First-principles data

DFT-HSE06 gives Lu3ScC2F4 (space group Cm) a calculated direct gap Eg,dir of 1.908 eV.
SCAN+rVV10 gives In2S3 (space group C2/m, No. 12) a calculated direct gap Eg,dir of 1.337 eV. When In2S3 (β, I41/amd) is measured, the smallest direct gap is 2.03 eV (300 K, optical).
GW (G₀W₀@r²SCAN) gives BaSrScAsO6 (space group F-43m) a calculated direct gap Eg,dir of 5.667 eV.
DFT-r2SCAN gives Ba2HSb (space group P4/nmm, No. 129) a calculated direct gap Eg,dir of 1.002 eV.
DFT-HSE06 gives La2O7Ti2 (space group C2/m, No. 12) a calculated direct gap Eg,dir of 5.776 eV. Experiment gives La2O7Ti2 (monoclinic perovskite, P21) a band gap of 3.8 eV.
PBEsol+U gives CdZn3S3Te (space group P3m1) a calculated direct gap Eg,dir of 0.275 eV.
DFT-HSE06 predicts that orthorhombic Mo2O8Zr (biaxially strained by -0.8% in the (001) plane) has a calculated direct gap Eg,dir of 4.791 eV.
r²SCAN+SOC predicts that BaWF6 (space group R-3m) (remark: doubtful: the gap is so narrow that the bands may be crossed or inverted) has a calculated direct gap Eg,dir of 0.192 eV.
DFT-HSE06 predicts that BaGe2Br6 (space group C2/m) has a calculated direct gap Eg,dir of 3.372 eV.
DFT-HSE06 gives BaSiN2 (space group I-42d) a calculated direct gap Eg,dir of 3.624 eV. In experiments on BaSiN2 (Cmce), the optical gap is 4.1 eV (roughly, at an unstated temperature).
DFT-PBEsol gives Ga3N6Sc2Y (space group P-3m1, No. 164) (keeping the YSc2Al3N6 lattice) a calculated direct gap Eg,dir of 0.673 eV.
DFT-HSE06 gives Mg2Cd2HgTe5 (space group Imm2) (+1.6% biaxial strain in the (100) plane) a calculated direct gap Eg,dir of 1.653 eV.
DFT-r2SCAN predicts that C2SiTi (space group P3m1, No. 156) (uniaxially strained by -1% along [0001]) has a calculated direct gap Eg,dir of 1.242 eV.
DFT-HSE06 gives Cd2Zn3Se4Te (space group R3m) (on the lattice of Mg2Zn3Se4Te) a calculated direct gap Eg,dir of 0.832 eV.
DFT-HSE06 gives BaO4W (space group P21/m, No. 11) a calculated direct gap Eg,dir of 3.863 eV.
DFT-r2SCAN predicts that AlInO3 (space group R-3, No. 148) has a calculated direct gap Eg,dir of 3.562 eV.
evGW0@r²SCAN predicts that NaLaTe2 (space group P-3m1) has a calculated direct gap Eg,dir of 3.072 eV.
DFT-r2SCAN gives BBrCd2ClO3Tl (space group R3, No. 146) a calculated direct gap Eg,dir of 3.953 eV.
HISS predicts that SZn (space group P3m1, No. 156) (biaxially strained by +2.4% in the (0001) plane) has a calculated direct gap Eg,dir of 3.703 eV. Experiment gives unstrained SZn (F-43m) a band gap of 3.7 eV (295 K, optical transmission).
SCAN0 predicts that zinc-blende BP (space group F-43m) has a calculated direct gap Eg,dir of 5.287 eV. In experiments on BP (F-43m), the smallest direct gap is 4.25 eV (film, photo- and electroreflectance).
r²SCAN+SOC predicts that chalcopyrite CuGaS2 (space group I-42d, No. 122) has a calculated direct gap Eg,dir of 1.244 eV. When CuGaS2 (I-42d) is measured, the band gap is 2.43 eV.
HSE12s gives Al4PSb3 (space group P-4m2, No. 115) (keeping the Ga4PSb3 lattice) a calculated direct gap Eg,dir of 1.379 eV.
MS2 gives Br4GaI2MgTl (space group C2, No. 5) (keeping the TlMgInI2Br4 lattice) a calculated direct gap Eg,dir of 2.172 eV.
r²SCAN0 predicts that Al5As3Sb2 (space group Imm2, No. 44) (biaxially strained by +2% in the (001) plane) has a calculated direct gap Eg,dir of 2.298 eV.